corundum-type In2O3 by DFT (r2SCAN) → mean atomic volume 12.8 Å³ per atom [measured: volume 12.61 Å³/atom (diffraction)]
rhombohedral NbLi6NaO6 (R-3m, no. 166) by DFT (r2SCAN) → mean atomic volume 9.7 Å³ per atom
monoclinic RuSrOF4 (C2/c, no. 15) by DFT (r2SCAN) → site magnetic moment (max.) 0.78 μ_B, net magnetization 0.00 T, FM stabilisation energy against the most favourable competing order -135.4 meV per magnetic atom
monoclinic Cd4HgO5 (Cm, no. 8) by DFT (r2SCAN) → crystal density 8.81 g cm⁻³, decomposition energy (negative if stable) 17 meV/atom, crystal binding energy relative to isolated atoms 2.97 eV/atom
antifluorite Rb2O by hybrid DFT (HSE06) → calculated minimum direct energy gap 3.29 eV, crystal density 3.99 g cm⁻³, decomposition energy (negative if stable) -78 meV/atom [measured: density 4 g/cm³]
4H-SiC (P63mc, no. 186) by hybrid DFT (HSE06) → calculated energy band gap 3.14 eV [measured: band gap 3.3 eV (4H, approximate)]
monoclinic Sc7Cl10 (C2/m, no. 12) by DFT (r2SCAN) → E_f -1.98 eV/atom
orthorhombic Ti2EuCaO6 (Cmmm, no. 65) by DFT (r2SCAN) → calculated energy band gap 0.00 eV
monoclinic V2Ag6F9 (C2/c, no. 15) by r2SCAN+U → crystal density 6.39 g cm⁻³, decomposition energy (negative if stable) 34 meV/atom, density of states at the Fermi energy 0.21 per eV per atom
orthorhombic Ti3CeN5 (Cmcm, no. 63) by DFT (PBE) → K0 225 GPa
tetragonal SiO4H4 (I41/a, no. 88) by r2SCAN+rVV10 → mean atomic volume 8.9 Å³ per atom
Na2Ag2O3 (C2/m) by DFT (r2SCAN) → calculated energy band gap 0.00 eV
triclinic Bi11Zn6Mg9Pm (P1, no. 1) by DFT (r2SCAN) → crystal density 6.31 g cm⁻³, decomposition energy (negative if stable) 105 meV/atom, density of states at the Fermi energy 0.02 per eV per atom
tetragonal Tl4RbF5 (I4/m, no. 87) by r2SCAN+rVV10 → E_f -2.06 eV/atom
Si2H5Cl (Cmc21) by r2SCAN+D4 → net magnetic moment μ 0.00 μB per atom
orthorhombic Ni2Sr3O5 (Immm, no. 71) by r2SCAN+U → crystal density 5.64 g cm⁻³, decomposition energy (negative if stable) 96 meV/atom